Zr3N in R-3c
functional: r²SCAN
ρ_calc: 6.55 g/cc
energy relative to competing phases: 13 meV per atom
E_coh per atom: 6.49 eV/atom
density of states at the Fermi energy: 0.78 per eV per atom

Mg4TeSe2S in P-4m2, point defect Na_Mg
functional: r2SCAN+rVV10, against HSE06's band edges
acceptor level above the VBM: 1.06 eV
min(ET − EV, EC − ET) for the deepest defect level: 1.06 eV

Ti8CN4 in P-4m2
functional: GGA-PBEsol
V/N: 11.4 Å³/atom

Sc2Ni2Hg in Cmmm
functional: r²SCAN
magnetic moment per atom: 0.00 μ_B/atom

Ir2Si (112) surface in Pnma
functional: r²SCAN
work function Φ: 4.97 eV

NaGe3SbTe5 (10-17) surface in R3m
functional: r2SCAN+rVV10
surface formation energy: 0.38 J m⁻²

Mg8Au6Zn in R-3
functional: r²SCAN
heat of formation: -0.51 eV/atom

PrHgTl (11-21) surface in P-62m
functional: r²SCAN
non-dissociative CH4 adsorption energy with the r2SCAN functional: -0.23 eV

Ca2Cu2Si in C2/c, (021) surface
functional: r²SCAN
work function Φ: 3.13 eV

Ti5VC3 in C2/m
functional: r²SCAN
heat of formation: -0.68 eV/atom

K3BiAs6Se12 in P-3
functional: HSE
calculated band gap: 2.08 eV

KCaNb2O6 in Cmmm
functional: r2SCAN+rVV10
heat of formation: -2.99 eV/atom

Zr4Ni3Ir in Pmm2
functional: DFT-LDA
elastic shear modulus: 43 GPa
Young modulus: 118 GPa

Sr2SnO4 in Pbam
functional: the study of doping limits (r2SCAN, against HSE06's band edges)
lowest Fermi level attainable by p-type doping, referenced to the VBM: 1.06 eV
EC − EF at the n-type doping limit: 0.15 eV

Zn8Ge4Si4AsP15 in P1
functional: r2SCANh
calculated fundamental gap including spin–orbit effects: 1.88 eV
ρ_calc: 3.90 g/cc
energy relative to competing phases: 4 meV per atom

4H-SnS2 in P63mc
functional: HSE06+D3
calculated smallest direct gap: 2.37 eV
calculated fundamental gap including spin–orbit effects: 2.00 eV
ρ_calc: 4.64 g/cc
energy relative to competing phases: -81 meV per atom
observed: band gap 2.22 eV (4-layer polytype, optical absorption); SnS2 (CdI2 type, P-3m1): smallest direct gap 2.88 eV (single crystal, forbidden direct transitions, optical absorption); SnS2 (hexagonal, P-3m1): density 4.5 g/cm³